Calculated properties

Mg2GeO4 in Fd-3m; HSE06; calculated band gap: 5.22 eV [observed: Mg2GeO4 (spinel, Fd-3m): optical gap 5.1 eV (film, spectroscopic ellipsometry)]
GaAlAsP in P3m1; r2SCAN+rVV10; calculated band gap: 1.53 eV
Ba4Ag3F11 in R3m; HSE06; calculated band gap: 1.96 eV
ThCoGe in Pnma; r2SCAN; calculated band gap: 0.00 eV
EuAgP in P6_3/mmc; r2SCAN; calculated band gap: 0.00 eV
K3CoO4 in I-42m; r2SCAN+U; calculated band gap: 1.38 eV
CdI in C2/m; DD-r2SCANH with spin-orbit coupling; calculated band gap: 3.31 eV
Na2PbF6 (sodium hexafluoroplumbate) in Immm; HSE06; calculated band gap: 4.32 eV
Li2Si2O5 in Ccc2; an optimally tuned hybrid; calculated band gap: 9.43 eV
Rb3W2Mo4As6 in I4/mmm; r2SCAN; calculated band gap: 0.00 eV
KCuO2 (potassium cuprate(III)) in Cmcm; HSE06; calculated band gap: 2.98 eV
PbAsO3Cl in R-3; HSE06+D3; calculated band gap: 4.32 eV
RaCeN2 in R-3m; r2SCAN; calculated band gap: 0.46 eV
Mg6MoH12 in R-3; HSE06; calculated band gap: 1.93 eV
LiIr3 in P-3m1; r2SCAN+rVV10; calculated band gap: 0.00 eV
Y2AsI2 in R-3m; optB86b-vdW; calculated band gap: 0.00 eV
ZrP2 (zirconium diphosphide) in Pnma; r2SCAN; calculated band gap: 0.00 eV
NaYTe2 in R-3m; HSE06; calculated band gap: 1.90 eV
TaZnB4 in P6/mmm; PBE; calculated band gap: 0.00 eV
WSeBr in R3m; HSE06; calculated band gap: 1.49 eV
AgCuO2 in C2/m; r2SCAN; calculated band gap: 0.00 eV
ZrAs2O7 (zirconium pyroarsenate) in P2_1/c; DD-r2SCANH with spin-orbit coupling; calculated band gap: 8.27 eV
Hg2CrO4 in P2/c; r2SCAN+rVV10; calculated band gap: 1.30 eV
Cu2HfI6 in C2; HSE06; calculated band gap: 1.98 eV
Mg4ZnO5 in I4/m; evGW0; calculated band gap: 6.62 eV
tetragonal bismuth oxybromide; r2SCAN+D4; calculated band gap: 2.58 eV [observed: band gap 2.87 eV]
GeS (germanium monosulfide) in P1; HSE06; calculated band gap: 1.50 eV [observed: GeS (Pnma): band gap 1.59 eV (single crystal, room-temperature absorption)]
TlPb2BrCl6 in C2/m; HSE06; calculated band gap: 2.49 eV
NiPdO4 in P2/c; HSE06; calculated band gap: 2.51 eV
beta-vanadyl phosphate; r2SCAN; calculated band gap: 2.03 eV
Ir2Zn2B in Amm2; r2SCAN; calculated band gap: 0.00 eV
ordered AlTe0.5Se0.5 in P-3m1; HSE06; calculated band gap: 1.64 eV